Simulation summary

| compound | space group | theory | remark | mean atomic volume [Å^3/atom] | experiment |
|---|---|---|---|---|---|
| Co4HfZrGe4 | Cmmm | GGA-PBE | - | 14.7 | - |
| Nb₂TiHf₃N₆ | C2/m, #12 | PET-OMAD-S (machine-learned potential) | - | 10.8 | - |
| Sc3AlN4 | C2/m | GGA-PBEsol | - | 10.5 | - |
| hexagonal GaInO₃ | P6₃/mmc, #194 | GGA-PBEsol | - | 11.6 | volume = 11.42 Å³/atom (diffraction) |
| SnTiMg₂O₆ | R3, #146 | GGA-PBEsol | - | 10.8 | - |
| SnSi2CGe2 | Cm | PET-OMat-S (machine-learned potential) | - | 19.6 | - |
| MoSnS₄ | Cm, #8 | DFT-LDA | - | 19.1 | - |
| 3R graphite (C) | - | rev-vdW-DF2 | - | 8.7 | volume = 8.74 Å³/atom (diffraction) |
| Sn₂MgO₃ | P2₁/m, #11 | MACE-MPA-0 (machine-learned potential) | doubtful: it relaxed to a cell whose proportions differ from the given one's by over 8% | 18.8 | - |
| Ge₂S₃Se | P1, #1 | r²SCAN+D3(BJ) | - | 24.3 | - |
| Hg₃Mg₃Se₅S | Cm, #8 | PET-OMat-S (machine-learned potential) | - | 28.1 | - |
| Zr2Pt2GeSi | R3m | GGA-PBE | - | 19.5 | - |
| SnGeSi2O8 | P1 | GGA-PBE | - | 18.4 | - |
| AlGa₂In₃P₆ | Pm, #6 | PET-OMat-S (machine-learned potential) | - | 23.5 | - |
| Zr₃Nb₂HfC₃N₃ | P31m, #157 | GGA-PBE | - | 12.0 | - |
| PtTe | R-3m | GGA-PBEsol | - | 22.5 | volume = 22.65 Å³/atom (diffraction) |